r²SCAN predicts that a Ru_Fe (q = 0) center in La2RuFeSi4 (Amm2) (32-atom cell, from the pure elements) (remark: doubtful: it includes the strain energy of another functional's geometry) has an energy of formation of -1.28 eV. PET-OMat-S (machine-learned potential) gives an I_Te center in tetragonal indium monotelluride (1 in 16) a ΔE_sub of -0.23 eV. GGA-PBEsol predicts that a (0001) slab of calcium iridate (CaIrO3) (R-3) (14.5 Å film) has a work function φ of 4.69 eV. PBEsol+D3(BJ) predicts that a Ge_Al center in In5AlN5As (P3m1) (1 in 4) (remark: doubtful: the moment doesn't fit the electron count, so bands are partly filled on this k-mesh) has a theoretical occupied-unoccupied gap of 0.000 eV. r2SCAN+rVV10 gives a Zn_Au center in LaAuO3 (P2_1/m) (1 in 6) a theoretical widest gap in the density of states around EF of 1.675 eV and a theoretical occupied-unoccupied gap of 0.293 eV. MACE-MPA-0 (machine-learned potential) gives CoPt2Cu4 (Immm) a Voigt–Reuss–Hill shear modulus of 57.90 GPa, an E_VRH of 155.8 GPa, a Hill-averaged Poisson ratio of 0.346, a polycrystalline P-wave velocity of 4.379 km/s, a speed of sound (shear waves, polycrystal) of 2.127 km/s and an elastic Debye temperature θD of 302.3 K. vdW-DF-cx gives ordered Sn0.5Si3.5C (Cm) a mean density of states in a window of roughly ±0.4 eV centred on EF of 0.074 states/eV per atom. rMS-RPBEl gives a Cu_Pd center (site 4 of 4) in TaPd3 (P2_1/m) (1 in 24) (remark: doubtful: it includes the strain energy of another functional's geometry) a ΔE_sub of 0.75 eV. r2SCAN+SOC predicts that Hf2Pd3Ag (P4mm) has a mean density of states in a window of roughly ±0.2 eV centred on EF of 0.337 states/eV per atom. OFR2 gives Hf4C2SO (C2/m) a mean density of states in a window of roughly ±0.4 eV centred on EF of 0.261 states/eV per atom. MACE-MPA-0 (machine-learned potential) predicts that SrZn3 (R-3m) has a Voigt–Reuss–Hill shear modulus of 21.89 GPa, an E_VRH of 55.75 GPa, an elastic modulus C11 of 89.59 GPa, an elastic modulus C12 of 34.79 GPa, an elastic modulus C13 of 17.07 GPa and an elastic modulus C33 of 62.53 GPa. mBEEF gives a (10-10) slab of MgSc2SnO6 (P-3m1) (5.8 Å film) (remark: doubtful: it includes the strain energy of another functional's geometry) a surface energy of 0.83 J m-2. HSE gives the (101) surface of Co8Sn (I4/mmm) (9.7 Å film) (remark: doubtful: the run may have ended in a false, metastable or unconverged electronic or spin state) a magnetic moment per atom of 1.70 μB/atom. HISS gives a (010) slab of Sr5N2S2 (C2/m) (9.7 Å film) (remark: doubtful: it includes the strain energy of another functional's geometry) a surface energy of 0.64 J m-2. r2SCAN+SOC predicts that a (001) slab of beta-LiSn (17.1 Å film) has a work function φ of 4.04 eV. HSE predicts that a (10-11) slab of Mn2Bi3 (R-3c) (8.5 Å film) has a mean density of states in a window of roughly ±0.2 eV centred on EF of 0.303 states/eV per atom, a spin polarisation in the vicinity of the Fermi level of 20.46 % and a max. atomic spin moment ms of 4.533 Bohr magnetons. GAM gives a (110) slab of VNiGe (Pnma) (9.3 Å film) (remark: doubtful: it includes the strain energy of another functional's geometry) a surface energy of 2.25 J m-2. r²SCAN gives an As_Ge center (site 2 of 2) in Y8Ge5S (I-4) (1 in 10) a ΔE_sub of -1.02 eV. mBEEF predicts that a sheet of Ti2ZrMoTe8 has a mean density of states in a window of roughly ±0.4 eV centred on EF of 0.328 states/eV per atom, a spin polarisation in the vicinity of the Fermi level of 18.13 % and a max. atomic spin moment ms of 1.987 Bohr magnetons. r²SCAN predicts that YAu2 (I4/mmm) has a lattice parameter along the a axis of 3.729 Å, a c of 9.006 Å, a density of 12.80 g/cc, a mean NN distance of 2.989 Å and a shortest interatomic distance of 2.976 Å. Experimentally, it has a = 3.691, c = 8.959 Å (MoSi2 type). DFT-LDA gives Sb2S2Te (R-3m) (remark: doubtful: it includes the strain energy of another functional's geometry) a formation enthalpy of -0.19 eV/atom. GGA-PBEsol predicts that ordered AlAs0.5Sb0.5 (R-3m) has a mean atomic volume of 20.5 Å³ per atom. HSE12s predicts that a (110) slab of zinc blende indium phosphide (F-43m) (14.5 Å film) has an electron affinity of 3.89 eV. Experimentally, it has an electron affinity of 4.4 eV ((110) face, derived from the photoelectric threshold). HSE gives Ca substituting for La (18-fold site) in La2CoPd3Ge4 (P4mm) (1 in 8) a mean density of states in a window of roughly ±0.4 eV centred on EF of 0.475 states/eV per atom. rev-vdW-DF2 predicts that Sc10Sn3Sb3 (P-62m) has a mean density of states in a window of roughly ±0.4 eV centred on EF of 0.861 states/eV per atom. DFT-LDA predicts that a neutral As vacancy in LiBeAs (P63mc) (72-atom cell) has a cell spin magnetic moment of 0.997 Bohr magnetons and a max. atomic spin moment ms of 0.129 Bohr magnetons. DFT-LDA predicts that a sheet of ZrSn2S5Se (Cm) (2 layers) has a cleavage energy of 0.21 J m-2. GGA-PBEsol gives CsRbO (R3m) an electron effective mass m* of 0.36 m0. r²SCAN gives a (010) slab of Pb2HgS2I2 (C2/m) (4.4 Å film) an E_vac − E_VBM of 6.09 eV. r²SCAN predicts that the (100) surface of La2Fe2O3S2 (I4/mmm) (3.9 Å film) has a surface energy of 0.83 J m-2. GGA-PBEsol predicts that a (100) slab of Ag4Al5 (P-1) (4.0 Å film) has a work function φ of 4.38 eV. DFT-LDA gives the (11-20) surface of InAl3P3Sb (R3m) (6.1 Å film) an electron affinity of 5.13 eV.